DFT results

Within LDA, a neutral Mg-site vacancy (V(Mg)) in ordered MgS0.5Se0.5 (P-4m2) (32-atom supercell) is found to have a net spin moment of the cell of 2 μB and a largest spin moment on one atom of 0.440 μB.
3R-gallium monoselenide was studied in LDA, where its calculated widest gap near the Fermi level equals 0.573 eV and its calculated gap between filled and empty levels equals 0.573 eV. As measured, GaSe (R3m) has a band gap of 2.0 eV.
Within GGA-PBEsol, CuFeTi2O6 (R3) is found to have a lattice constant a of 5.040 Å and a lattice constant c of 13.81 Å.
Within GGA-PBE, a neutral Ga antisite on the Al site (Ga(Al)) in GaAlAsSb (Pmm2) (32-atom supercell) is found to have a mean outward shift of the defect site's first shell of neighbours of 0.004 Å and a largest shift of a host atom of 0.009 Å.
A sheet of ordered Sn0.5Ge0.5S2 (P2/m) (1 ML) was studied in r2SCAN+D3(BJ), where its ionization energy equals 6.80 eV.
Al on the Ti site (Al(Ti)) in ordered Zr0.5Ti0.5Te2 (P2/m) (1 in every 4 substituted) was studied in MACE-MPA-0 (machine-learned potential) (remark: doubtful: it includes the strain energy of another functional's geometry), where its substitution energy equals 1.60 eV.
P on the C site (P(C)) (site 1 of 3) in Ta4C3 (R3m) (1 in every 12 substituted) was studied in MACE-MPA-0 (machine-learned potential), where its substitution energy equals 1.53 eV.
Within GGA-PBE, N substituting for O (next to 1 W) in WO3 (P4/nmm) (1 in 24) is found to have a lattice constant a of 5.377 Å, a lattice constant c of 3.980 Å, a mean distance from the doped site to its nearest neighbour of 1.798 Å and a change in volume per atom of 0.310 %.
The (10-11) surface of PtNi2 (P-3m1) (6.4 Å film) was studied in GGA-PBE, where its magnetic moment equals 0.58 μB per atom.
Within LAK, Au (gold) is found to have a calculated band gap of 0.00 eV. Experimentally, Au (Fm-3m) has a band gap of 0 eV (a metal, no gap).
The (001) surface of TiO2(B) (C2/m) (18.8 Å film) was studied in GGA-PBE (remark: doubtful: the k-points may have missed a band edge, or a crossing of bands), where its ionization energy equals 7.07 eV. When TiO2 (P42/mnm) is measured, the ionisation energy is 7.57 eV (single crystal, (001) face, UPS work function plus XPS valence-band edge).
Within vdW-DF-C09, a neutral Se-site vacancy (V(Se)) (6-fold site) in a sheet of Y2Se3 (diyttrium triselenide) (35-atom supercell) is found to have an ionization energy of 5.39 eV.
NiCu (P-6m2) was studied in GGA-PBEsol, where its mean Fermi velocity equals 3.543 10⁵ m/s.
Within GGA-PBEsol, a SrGa2Al2(010) slab (Imm2) (d_slab = 4.5 Å) is found to have a work function of 3.86 eV.
Within GGA-PBEsol, O on the N site (O(N)) (next to 6 Zr) in HfZr2N3 (P-3m1) (16.7% O substitution) is found to have a lattice constant a of 3.195 Å, a lattice constant c of 7.904 Å, a mean distance from the doped site to its 6 nearest neighbours of 2.315 Å and a change in volume per atom of -0.061 %.
The (11-20) surface of PdNi (P-6m2) (5.4 Å film) was studied in GGA-PBE, where its mean distance to the nearest neighbour equals 2.466 Å, its distance between the film's outermost nuclei equals 4.251 Å and its shortest distance between two atoms equals 2.389 Å.
Within GGA-PBEsol, the (11-20) surface of WRu (R-3m) (8.3 Å film) is found to have a work function of 4.34 eV.
The (110) surface of zinc-blende GaAs (F-43m) (4.1 Å film) was studied in HSE06@PBE, where its calculated band gap equals 2.24 eV. Experimentally, bulk GaAs (F-43m) has a band gap of 1.42 eV (298 K, direct).
Within GGA-PBEsol, MnFeAl2F10 (C2/m) is found to have a magnetic moment of 0.64 μB per atom.
Within GGA-PBEsol, an ordered Mg0.5Zn0.5O(001) slab (I4_1/amd) (d_slab = 4.3 Å) is found to have an electron affinity of 3.37 eV.
Cd2Zn3S3Te2 (R3m) was studied in r²SCAN, where its lattice constant a equals 4.160 Å and its lattice constant c equals 50.83 Å.
a Cd5S3SeTe(11-20) slab (R3m) (d_slab = 8.5 Å) was studied in GGA-PBEsol, where its mean distance to the nearest neighbour equals 2.532 Å, its distance between the film's outermost nuclei equals 7.659 Å and its shortest distance between two atoms equals 2.459 Å.
Within GGA-PBEsol, a neutral Sb-site vacancy (V(Sb)) in AlSb (aluminium antimonide) (Cmc2_1) (biaxially strained by +1.2% in the (11-20) plane, supercell of 32 atoms, aluminum-rich) (remark: doubtful: it includes the strain energy of another functional's geometry) is found to have a formation energy of 3.35 eV.
ThCoPb (P-62m) was studied in AM05 (remark: doubtful: it includes the strain energy of another functional's geometry), where its formation energy equals -0.29 eV per atom.
A neutral W antisite on the Te site (W(Te)) (next to 3 W) in ordered W0.5Mo0.5Te2 (P-6m2) (24-atom simulation cell, with respect to the elemental phases) was studied in GGA-PBE (remark: doubtful: it includes the strain energy of another functional's geometry), where its formation energy equals 4.40 eV.
Within GGA-PBEsol, a (11-20) slab of LiInO2 (lithium indate) (R-3m) (d_slab = 6.4 Å) is found to have a surface energy of 1.42 J/m².
Ge on the Sn site (Ge(Sn)) in AgCu2Sn (P-6m2) (1 in every 8 substituted) was studied in r²SCAN, where its density of states within about 0.4 eV of the Fermi level equals 0.401 states/eV per atom.
A neutral O interstitial in 2H-WS2 (P63/mmc) (24-atom cell) was studied in GGA-PBE, where its calculated widest gap near the Fermi level equals 0.900 eV and its calculated gap between filled and empty levels equals 0.900 eV. Experimentally, undoped WS2 (P63/mmc) has a band gap of 1.4 eV (bulk, indirect).
TiWO4 (I-4m2) was studied in GGA-PBEsol, where its calculated band gap equals 0.00 eV.
SiC3 (R3m) (-0.75% biaxial strain in the (0001) plane ({111} of the parent cubic lattice)) was studied in mBJ, where its calculated widest gap near the Fermi level equals 2.217 eV and its calculated gap between filled and empty levels equals 2.217 eV.
A neutral Hg-site vacancy (V(Hg)) in B2 LaHg (Hg-rich limit, 32-atom supercell) was studied in PBE+D3(BJ) (remark: doubtful: it includes the strain energy of another functional's geometry), where its formation energy equals 1.88 eV.
Within HSE06@PBE, a KO4Br(001) slab (I4_1/a) (d_slab = 13.0 Å) is found to have an ionization energy of 9.00 eV.